Computed values

cubic Ru1 Sc1 in Pm-3m, cubic, keeping the TiRu lattice | AM05 | c44: 77.49 GPa | isotropically averaged Drude plasma energy: 8.188 eV | product of resistivity and electron mean free path, averaged over directions: 5.966 10⁻¹⁶ Ω m² | νH: 0.344 | polycrystalline P-wave velocity: 6.535 km/s | transverse acoustic velocity vT in polycrystalline form: 3.189 km/s
tetragonal Ba1 S3 in P-42_1m, tetragonal | DFT-PBEsol | reciprocal of the direction-averaged inverse hole effective mass: 0.801 m0 | Hill shear modulus: 25.98 GPa | VRH-averaged elastic modulus E: 64.39 GPa | c11: 66.75 GPa | c12: 36.70 GPa
zincblende ZnSe, (001) in-plane biaxial strain of +2.4%, no out-of-plane cell relaxation | DFT-PBEsol | calculated min. direct gap: 0.991 eV; vs expt.: unstrained ZnSe (zincblende, F-43m): band gap 2.82 eV (direct)
cubic Mo in Im-3m, cubic | DFT-PBEsol | atomic volume: 15.4 Å3/atom; vs expt.: volume 15.58 Å³/atom (diffraction)
ZrNbC2 in P-3m1 | DFT-r2SCAN | lowest zone-center optical phonon frequency (negative if imaginary): -33.60 cm⁻¹
tetragonal ordered CdS0.5Te0.5 in P-4m2, tetragonal | r2SCAN+rVV10 | reciprocal of the direction-averaged inverse hole effective mass: 0.240 m0
tetragonal Ag1 Ru1 Ta2 in I4/mmm, tetragonal | DFT-PBEsol (remark: without LO-TO splitting) | highest optical phonon frequency at Γ: 210 cm⁻¹
antiperovskite Ni3CdN, (001) in-plane biaxial strain of +2% | DFT-PBE | atomic volume: 11.9 Å3/atom; vs expt.: unstrained Ni3CdN (Pm-3m): volume 11.40 Å³/atom (diffraction)